ZnO2 in Pa-3
functional: DFT-LDA
theoretical E_g (direct): 2.346 eV

1T-hafnium(IV) sulfide in P-3m1, trigonal, 2 GPa
functional: r2SCAN+rVV10
volume: 21.2 Å3/atom

monoclinic CaAuInGa in C2/m, monoclinic
functional: GGA-PBEsol
remark: without LO-TO splitting
ω_max(Γ): 202 1/cm

kesterite copper cadmium germanium sulfide
functional: vdW-DF-C09
volume: 19.7 Å3/atom
experimental value: Cu2CdGeS4 (Pmn21): volume = 19.85 Å³/atom (diffraction)

K6PbGeSe6 in Cm
functional: r2SCAN meta-GGA
remark: doubtful
harmonic mean of the directional hole effective masses: 0.796 mₑ

Ca2Cu2Sn in Cmmm
functional: PET-OMat-S (machine-learned potential)
remark: doubtful: it relaxed to a cell whose proportions differ from the given one's by over 8%; without LO-TO splitting
ω_max(Γ): 193 1/cm

monoclinic ordered ZnSnAs1.5Sb0.5 in C2, monoclinic
functional: HSE06 hybrid DFT
formation enthalpy: -0.22 eV per atom

tetragonal KAu2SbSe4 in I-42m, tetragonal
functional: HSE06 hybrid DFT
theoretical electronic band gap: 0.00 eV

Sr2Cu2PAs in P-6m2
functional: GGA-PBEsol
volume: 20.9 Å3/atom

cubic CsKGeCl6 in F-43m, cubic
functional: MACE-MPA-0 (machine-learned potential)
volume: 30.9 Å3/atom

orthorhombic Ni2PdS4 in Cmmm, orthorhombic, 3 GPa
functional: GGA-PBEsol
mean density of states in a window of roughly ±0.2 eV centred on E_F: 0.572 states/eV per atom

cubic IrGe in P2_13, cubic
functional: LDA+SOC
mean density of states in a window of roughly ±0.2 eV centred on E_F: 0.182 states/eV per atom

orthorhombic Ti3MoIr2 in Cmmm, orthorhombic, biaxial ε_∥ = +1%, (001) plane
functional: DFT-LDA
volume: 14.5 Å3/atom

tetragonal K2BeGeTe4 in I-4, tetragonal
functional: GGA-PBEsol
volume: 32.7 Å3/atom

tetragonal RuPdGe2 in P4/mmm, tetragonal
functional: r2SCAN meta-GGA
formation enthalpy: -0.13 eV per atom

orthorhombic platinum monogermanide, biaxial ε_∥ = +1.5%, (100) plane
functional: GGA-PBEsol
lowest zone-centre optic mode frequency (negative when imaginary): 43.89 1/cm

rhombohedral WSnS2Se2 in R3m, rhombohedral
functional: rVV10
theoretical electronic band gap: 0.00 eV

monoclinic Ag2Au2SnPbO4 in C2, monoclinic
functional: BEEF-vdW
effective mass of electrons: 0.50 mₑ

tetragonal GdOH in P4/nmm, tetragonal
functional: SevenNet-0 (machine-learned potential)
volume: 11.6 Å3/atom

hexagonal CaPdP in P6_3/mmc, hexagonal
functional: MS-B86bl
formation enthalpy: -1.00 eV per atom

rhombohedral RbK2LaBr6 in R3, rhombohedral, in the unit cell of RbK2LaI6
functional: WC
theoretical E_g (direct): 4.100 eV

rhombohedral BiIn3S2Te4 in R3m, rhombohedral
functional: HSE06+D3(BJ)
theoretical electronic band gap: 0.25 eV

NiSn in P63/mmc, on the lattice of IrSn
functional: SCAN
mean density of states in a window of roughly ±0.2 eV centred on E_F: 0.595 states/eV per atom
spin polarization near the Fermi level: -3.42 %
largest local spin magnetic moment μ_spin: 0.111 μB

LiO in P-6m2
functional: r2SCAN meta-GGA
ΔE relative to C2/m: 6.52 meV/atom